Calculated properties

1. B1 praseodymium monoarsenide: r2SCAN+D4 formation energy -1.8 eV/atom; vs experiment: formation enthalpy = -73.4 kcal/mol (NaCl structure)
2. sodium metaborate (NaBO2) in R-3c: SCAN volume 11 Å³/atom; vs experiment: volume = 11.08 Å³/atom (diffraction)
3. orthorhombic dicalcium germanide: HSEsol volume 27 Å³/atom; vs experiment: Ca2Ge (P63mc): volume = 31.39 Å³/atom (diffraction)
4. YAG (yttrium aluminium garnet) in Ia-3d: BEEF-vdW bulk modulus 167 GPa; vs experiment: bulk modulus = 180 GPa
5. monoclinic dilithium carbonate: RPBE (remark: of the electrons alone, at long wavelengths) refractive index 1.52, birefringence 0.160; vs experiment: refractive index = 1.43 (monoclinic, at 589 nm, lower of two listed values)
6. L12 Pd3La: DFT (PBE) lattice constant a 4.231 Å; vs experiment: a = 4.225 Å (diffraction)
7. cobaltous carbonate (CoCO3) in R-3c: vdW-DF-cx volume 9 Å³/atom; vs experiment: volume = 9.37 Å³/atom (diffraction)
8. alpha-diarsenic tritelluride: r2SCAN+rVV10 volume 29 Å³/atom; vs experiment: volume = 28.47 Å³/atom (diffraction)
9. hexagonal LaBr3 in P63/m: DFT-LDA formation energy -2.0 eV/atom; vs experiment: formation enthalpy = -907.09 kJ/mol (298 K)
10. Nb2K3AsSe11 in Cc: RPBE (remark: it relaxed far from the starting structure) lattice constant a 15.733 Å, lattice constant b 14.088 Å, lattice constant c 10.509 Å, cell angle β 97.85 degrees
11. Pd3Li2B in P4332: r2SCAN+rVV10 volume 13 Å³/atom; vs experiment: volume = 12.83 Å³/atom (diffraction)
12. SrZrO3 in Pnma: HSE06+D3 calculated least direct gap 5.45 eV